* InPt2Mg3 (space group No. 227): r²SCAN E_form -0.7 eV/atom
* Ga5As3Te3 (space group Pc): HSE06 computed smallest direct gap 0.48 eV, bandgap calculated with spin–orbit coupling (SOC) 0.34 eV
* AcB6 (space group Pm-3m), (211) surface: r²SCAN surface energy σ 2.1 J/m²
* GaInS3 (space group No. 36): HSE06 computed smallest direct gap 2.77 eV, bandgap calculated with spin–orbit coupling (SOC) 2.61 eV [experiment: GaInS3 (P61): band gap 2.73 eV (imaging spectroscopic ellipsometry)]
* Mn10Ge3Si3 (space group P-62m): r²SCAN E_form -0.3 eV/atom
* Ti63Sc (space group No. 42): r²SCAN volume 17 Å^3/atom
* In18Hf36BN18 (space group No. 8), nonmagnetic calculation: r²SCAN E_form -1.1 eV/atom
* Zn16HfTi7O32 (space group C2): r2SCANh E_form -2.4 eV/atom